* Mn₂GaAl₂Ge [P4mm]: GGA-PBE cell parameter a 3.860 Å, c lattice constant 6.028 Å, density 5.662 g/cm^3, mean nearest-neighbour distance 2.556 Å
* NiPt [P-6m2], ε_[0001] = +2.4%, uniaxial: vdW-DF-C09 volume 13 Å3/atom
* SnHfO₃ [R-3], +1.5% (0001) biaxial strain: r2SCAN+rVV10 cell parameter a 5.445 Å, c lattice constant 19.96 Å, density 6.709 g/cm^3, mean nearest-neighbour distance 2.098 Å, shortest bond length from Sn to its first coordination sphere 2.172 Å, maximum distance from Sn to its first-shell neighbors 2.172 Å
* Bi₂Sb₂Se₃Te₃ [Cm], under 1.5 GPa pressure: PBE+D3(BJ) volume 29 Å3/atom
* LaOBiS₂, two-dimensional crystal, biaxial strain ε_∥ = +0.8%: HSE06@PBE ionisation energy 5.6 eV
* CsNaNiF₄ [I4mm]: SevenNet-0 (machine-learned potential) G_VRH 14.53 GPa, VRH-averaged elastic modulus E 37.33 GPa, elastic stiffness coefficient c11 71.33 GPa, elastic stiffness coefficient c12 21.04 GPa, elastic stiffness coefficient c13 11.87 GPa, elastic stiffness coefficient c33 40.18 GPa
* alpha-tin(II) sulfide, ε_[001] = +0.5%, uniaxial: HSE06 computed direct gap E_g,dir 1.426 eV [lab value: unstrained SnS (orthorhombic, Pnma): smallest direct gap = 1.3 eV (approximate)]
* LaScAl₂O₆ [P4/mmm]: GGA-PBE (remark: doubtful) hole conductivity effective mass (directional harmonic mean) 0.844 m_e
* GaP [R-3m], at 12 GPa: MACE-MPA-0 (machine-learned potential) volume 18 Å3/atom [lab value: GaP (F-43m) at ambient pressure: volume = 20.24 Å³/atom (diffraction)]
* wurtzite zinc telluride: PBE0 computed direct gap E_g,dir 2.671 eV [lab value: ZnTe (P63mc): band gap = 2.3 eV (nanostructure, micro-photoluminescence of single nanowires at room temperature)]
* ZrSnS₂Se₂ [P3m1], ε_[1-100] = +2%, uniaxial: PBE+D3(BJ) mean lateral strain ε_lat -0.456 %
* Cd₃SeTe₂ [Imm2]: GGA-PBEsol cell parameter a 4.503 Å, length of lattice vector b 13.50 Å, c lattice constant 6.341 Å, density 5.786 g/cm^3, mean nearest-neighbour distance 2.698 Å, shortest bond length from Se to its first coordination sphere 2.641 Å
* MgZn5Se3Te3 [P3m1], +1.12% shear strain between [11-20] and [0001]: GGA-PBEsol (remark: without LO-TO splitting) maximum zone-center phonon frequency (no LO-TO splitting) 282 1/cm
* silicon disulfide [P2₁/c]: revPBE+D3(BJ) lowest zone-centre optic mode frequency (negative when imaginary) 90.35 1/cm
* TiNbN₂ [P4/mmm]: GGA-PBE average DOS within approximately ±0.2 eV of the Fermi level 0.453 states/eV per atom
* scandium(III) telluride [R-3m]: PBE+D3(BJ) enthalpy of formation -1.2 eV per atom
* Cd₃Se₂Te [P3m1], +3% (0001) biaxial strain: LDA volume 30 Å3/atom
* cesium tetrachlorochromate(II) [I4/mmm]: GGA-PBE magnetic moment 0.6 Bohr magnetons per atom
* cubic CaNbO₃: SevenNet-0 (machine-learned potential) enthalpy of formation -2.7 eV per atom
* Al2InN3 [P-3m1]: GGA-PBE total (electronic + ionic) dielectric constant 29
* Ge₁₁C [P3m1]: SevenNet-0 (machine-learned potential) B_0 56 GPa
* Hf₂TiNbN₄ [Imma], Imma site ordering, fraction of unlike pairs = 62%: PET-MAD-S 1.6 (machine-learned potential) volume 11 Å3/atom
* strontium [Im-3m]: MACE-MPA-0 (machine-learned potential) B_0 12 GPa [lab value: Sr (Fm-3m): bulk modulus = 12.2 GPa (compressibility)]
* cubic lanthanum aluminum oxide: PBE+D3(BJ) (remark: doubtful) hole conductivity effective mass (directional harmonic mean) 0.905 m_e